First-principles data

rock-salt LiH(110) surface (film 14.1 angstroms in thickness) was studied in PBE, where its calculated band gap equals 3.03 eV.
rock-salt PbTe(001) surface (Fm-3m, No. 225) (film 12.9 angstroms in thickness) was studied in PBEsol, where its calculated band gap equals 0.98 eV. When bulk PbTe (Fm-3m) is measured, the band gap is 0.32 eV (298 K).
Within HSE06, ScAl5N6 (C2/m, No. 12) is found to have a calculated band gap of 3.96 eV.
Within PBEsol+D3(BJ), In3PAs2 (I-4m2, No. 119) is found to have a calculated band gap of 0.00 eV. In the lab, In3PAs2 (alloy, F-43m) shows a band gap of 0.7 eV (0 K, transmission edge and photoluminescence).
Within HSE06@PBE, a nanosheet of BiNbC2 (R3m, No. 160) (1-layer) is found to have a calculated band gap of 1.49 eV.
A (010)-oriented slab of SnSiO4 (film thickness ca. 9 Å, Miller indices {100} in the underlying tetragonal lattice, Se substitution at the outermost O positions) was studied in PBEsol, where its calculated band gap equals 0.68 eV.
Within optB86b-vdW, a (001)-oriented slab of Mo2Fe (~13 Å slab cut parallel to {110} of the cubic parent structure, with W occupying the outermost Mo sites) is found to have a calculated band gap of 0.00 eV.
A nanosheet of 2H-WS2 (P63/mmc, No. 194) (5-layer slab) was studied in HSE06@PBE, where its calculated band gap equals 1.58 eV. Measurements on WS2 (2H monolayer, P63/mmc) find a band gap of 2.26 eV (monolayer, UV-vis absorption).
A sheet of ZrSSe (Cm) (2 layers) was studied in r2SCANh, where its calculated band gap equals 1.53 eV. In experiments on ZrSSe (P-3m1), the band gap is 1.46 eV (single crystal, n-type, approximate).
zinc-blende SnC (F-43m, No. 216) was studied in GW (G0W0@PBE), where its calculated band gap equals 1.09 eV.
Within GW (G0W0@PBE), α-CsCl (Pm-3m, No. 221) is found to have a calculated band gap of 7.82 eV. Experiment gives it a band gap of 8.3 eV (CsCl type, mostly low-temperature values).
Y2O2Se(11-20) surface (P-3m1, No. 164) (film 7.7 angstroms in thickness) was studied in PBE0@PBE, where its calculated band gap equals 3.89 eV.
CoPd(100) surface (Pmmn, No. 59) (film 7.9 angstroms in thickness) was studied in r2SCAN, where its calculated band gap equals 0.00 eV. Experimentally, bulk Pd0.5Co0.5 (alloy) has a band gap of 0 eV (metallic, no gap).
NaLi3H4 (Pm-3m, No. 221) was studied in GW (G0W0@PBEsol), where its calculated band gap equals 5.31 eV.
IrCoAl2 (Fm-3m, No. 225) was studied in RPBE, where its calculated band gap equals 0.00 eV.
Within HSE06@PBE, the (11-20) surface of CaCN2 (R-3m) (5.6 Å film) is found to have a calculated band gap of 3.50 eV.
A nanosheet of ScTaS6 (Pm, No. 6) (1-layer) was studied in rev-vdW-DF2, where its calculated band gap equals 0.00 eV.
LaSiGeNbO8 (I-4m2, No. 119) was studied in LDA, where its calculated band gap equals 2.56 eV.
YSc2N3 (Pmmm, No. 47) was studied in LDA, where its calculated band gap equals 0.00 eV.
A nanosheet of InGaSeTe (R3m, No. 160) (2-layer slab) was studied in PBE+D3(BJ), where its calculated band gap equals 0.31 eV.
Within PBE0@PBE, hexagonal CdTe is found to have a calculated band gap of 2.03 eV. Experiment gives CdTe (P63mc) a band gap of 1.47 eV (film, UV-Vis absorption).
In2SeS (P-3m1) was studied in HSE06@PBE, where its calculated band gap equals 1.24 eV.
Within HSEsol, the (0001) surface plane of quartz (SiO2) (P3121, No. 152) (film 9.1 angstroms in thickness) is found to have a calculated band gap of 5.31 eV. As measured, bulk SiO2 (hexagonal, P3121) has a band gap of 8.9 eV (direct).
Cs2BrCl (Fm-3m) was studied in r2SCAN, where its calculated band gap equals 5.55 eV.